DFT results

CoIrHf3Si4 in Cm by HSE06 → formation energy -0.77 eV/atom
TaF5 in P4/n by HSE06+D3 → average electron effective mass 2.55 m₀
CoPt2In3 in P-3m1 by rVV10 → net spin moment 0.23 μB/atom
Mn2Co5Pt in P4mm by WC (remark: doubtful: it includes the strain energy of another functional's geometry) → formation energy 0.02 eV/atom
ScTaBi in I4/mmm by PBEsol → computed band gap 0.00 eV
TiHf2S6 in P-31m by r2SCAN+rVV10 → average volume per atom 21.3 Å³ per atom
bismuth selenoiodide in P2_1/m, (100) in-plane biaxial strain of -1% by rev-vdW-DF2 → average volume per atom 35.4 Å³ per atom [experiment: unstrained BiSeI (Pnma): volume = 32.34 Å³/atom (293 K, diffraction)]
BaSrSnBiO6 in F-43m by WC → density of states within about 0.2 eV of the Fermi energy 0.109 states/eV per atom
TaNb2Ni2Al7 in Cm, (100) in-plane biaxial strain of +2% by MACE-MPA-0 (machine-learned potential) → average volume per atom 15.5 Å³ per atom
Cu3ZnAl2 in Imma, (001) in-plane biaxial strain of -1.2% by r2SCAN → cell length a 4.083 Å, b-axis length 5.879 Å, length of lattice vector c 12.49 Å, crystal density 6.867 g/cm^3, average nearest-neighbour interatomic distance 2.511 Å, shortest bond length from Zn to its first coordination sphere 2.528 Å
ZnY2SiN4 in I-42m by HSE06 → computed lowest direct band-gap energy E_dir 2.906 eV, directional harmonic mean hole mass ⟨1/mh*⟩⁻¹ 1.504 m₀
Rb2GeBr4 in I4/mmm by MS0 → average electron effective mass 0.20 m₀
Hf2PdAs4 in P-4m2 by LDA → density of states within about 0.2 eV of the Fermi energy 0.351 states/eV per atom
CaNiO2 in Pmmn, 2 GPa by HSE06 → net spin moment 0.50 μB/atom
Sc3CoPt2 in P4/mmm, -0.75% biaxial strain in the (001) plane by LDA (remark: doubtful) → net spin moment 0.02 μB/atom
cadmium telluride in P4_2/mnm by r2SCAN → average volume per atom 37.1 Å³ per atom [experiment: CdTe (F-43m): volume = 34.01 Å³/atom (diffraction)]